First-principles data

| Compound | Symmetry | Case | Theory | Remark | Result | observed |
|---|---|---|---|---|---|---|
| Hf6NO | R-3 | - | r2SCAN | - | formation energy -1.25 eV/atom | - |
| ordered Hf0.5Zr0.5Ni2Si2 | Cmmm, #65 | - | HSE03 | - | density of states within about 0.2 eV of the Fermi level 0.383 states/eV per atom | - |
| Mg2HfZrN4 | P2/m | - | HSE06 | doubtful | mean electron effective mass 0.35 m_e | - |
| wurtzite ZnTe | P63mc, #186 | -0.8% equibiaxial strain in (10-10) | TASK | - | mean electron effective mass 0.18 m_e | unstrained ZnTe (F-43m): electron mass = 0.13 m_e |
| TaSiC2 | P-4m2, #115 | - | HSE06 | - | calculated band gap 0.00 eV | - |
| MgHg5SeTe5 | P3m1, #156 | uniaxial strain ε = -0.75% along [1-100] | r2SCAN | doubtful: the k-mesh, or the interpolation on it, may be too coarse | reflectance at 589 nm 37.38 %; refractive index at 589 nm 3.478; extinction coefficient at 589 nm 1.472 | - |
| 1T-PtSe2 | P-3m1, #164 | - | r2SCAN+rVV10 | - | density 9.212 g/cm³; mean distance to the nearest neighbour 2.518 Å; lattice constant a 3.736 Å; lattice constant c 5.266 Å; shortest distance from Pt to another atom 2.518 Å | density = 9.53 g/cm³, a = 3.728, c = 5.081 Å (Cd(OH)2 type, 293 K, X-ray powder diffraction) |
| V4Mn | I4/m, #87 | - | HISS | - | lowest optical phonon at the zone centre (negative if imaginary) 212.8 cm⁻¹ | - |
| La2BiTe | Cmme, #67 | biaxially strained by +1.5% in the (001) plane, cell otherwise fixed | PBEsol | - | density of states within about 0.4 eV of the Fermi level 0.550 states/eV per atom; energy relative to the unstrained cell 6.104 meV/atom; mean in-plane stress, positive in tension 1.841 GPa | - |
| ZnInGaSnN4 | Amm2, #38 | Cm site ordering, fraction of unlike pairs = 50% | HSE06 | doubtful: it includes the strain energy of another functional's geometry | energy relative to the Pm order 20.28 meV/atom | - |
| Mg5Sn2 | C2/m, #12 | - | PET-OMAD-S (machine-learned potential) | - | lowest optical phonon at the zone centre (negative if imaginary) 64.74 cm⁻¹ | - |
| MnPdO4 | P21/c, #14 | - | SevenNet-l3i5 (machine-learned potential) | - | volume 10.6 Å³/atom | - |
| KTi2NbO6 | C2/m, #12 | - | MS2 | - | calculated smallest direct gap 0.795 eV | - |
| In3GaAl2P6 | C222 | - | SevenNet-l3i5 (machine-learned potential) | - | shear modulus (Hill average) 37.82 GPa; Young's modulus (Hill average) 95.02 GPa; Poisson's ratio (Hill average) 0.256; Vickers hardness (empirical estimate) 5.710 GPa; longitudinal speed of sound in a polycrystal 5.483 km/s; transverse speed of sound in a polycrystal 3.139 km/s | - |
| Fe2Co3Cu3 | P-4m2, #115 | uniaxial strain ε = -2% along [110] | EAM (force field) | - | volume 11.5 Å³/atom | - |
| PdNi7 | P-6m2, #187 | - | PBEsol | - | density of states within about 0.2 eV of the Fermi level 1.973 states/eV per atom; spin polarisation near the Fermi level -82.28 %; largest spin moment on one atom 0.690 μB | - |
| MgTi2N | C2/m, #12 | - | PET-OMat-S (machine-learned potential) | doubtful; without LO-TO splitting | highest zone-center phonon frequency 584 cm-1 | - |
| Ca2Cu6P5 | I4/mmm | - | r2SCAN | - | lattice constant a 3.991 Å; lattice constant c 24.45 Å; density 5.255 g/cm³; mean distance to the nearest neighbour 2.432 Å; shortest distance from P to its first shell of neighbours 2.247 Å; longest distance from P to its first shell of neighbours 2.386 Å | a = 4.017, c = 24.663 Å (tetragonal, single and double Cu-P layers, 300 K, powder XRD) |
| Mg3Zn3Se5Te | P3m1, #156 | - | r2SCAN | - | volume 25.5 Å³/atom | - |
| SrV3O8 | P21/m, #11 | - | SevenNet-0 (machine-learned potential) | - | lowest optical phonon at the zone centre (negative if imaginary) -64.09 cm⁻¹ | - |
| Mn2Cu3 | I4/mmm, #139 | cell parameters taken from Mn2Au3 | PBEsol | - | net magnetic moment 1.65 μB/atom | - |
| Ca3HfMn2O9 | P-3m1, #164 | cell parameters taken from Sr3HfMn2O9 | rSCAN | - | net magnetic moment 0.00 μB/atom | - |
| Tl2ZnSnSe4 | I-42m, #121 | - | r2SCAN | - | lowest optical phonon at the zone centre (negative if imaginary) 11.77 cm⁻¹ | - |
| Ta3Sb4 | I4/mmm | - | PET-OMAD-S (machine-learned potential) | - | shear modulus (Hill average) 56.61 GPa; Young's modulus (Hill average) 145.9 GPa; elastic constant C11 186.7 GPa; elastic constant C12 125.3 GPa; elastic constant C13 80.10 GPa; elastic constant C33 132.1 GPa | - |
| LiNbFeSn | F-43m, #216 | - | WC | - | mean electron effective mass 0.37 m_e | - |
| LiSb3O8 | P21/c, #14 | - | PBEsol | - | volume 11.2 Å³/atom | - |
| Rb2MgCdF6 | Fm-3m | - | r2SCAN | - | volume 15.1 Å³/atom | - |
| Ir3Sn4 | C2/m, #12 | uniaxial strain ε = -2.4% along [100] | PBEsol | - | calculated band gap 0.00 eV | - |
| TiCoCuNi | F-43m | - | LDA | - | density of states within about 0.2 eV of the Fermi level 0.869 states/eV per atom; mean Fermi velocity 2.118 10⁵ m/s | - |
| Ru3Co3Pt2Ni2 | P4mm, #99 | - | r2SCAN | - | density of states within about 0.2 eV of the Fermi level 1.145 states/eV per atom; spin polarisation near the Fermi level -22.22 %; largest spin moment on one atom 1.777 μB | - |
| ordered Hf0.5Zr0.5Rh2 | F-43m, #216 | - | HSE12s+SOC | - | density of states within about 0.2 eV of the Fermi level 0.892 states/eV per atom | - |
| ordered Zn0.75Cd0.25S0.5Se0.5 | R-3m, #166 | - | PBEsol | - | calculated band gap 0.00 eV | - |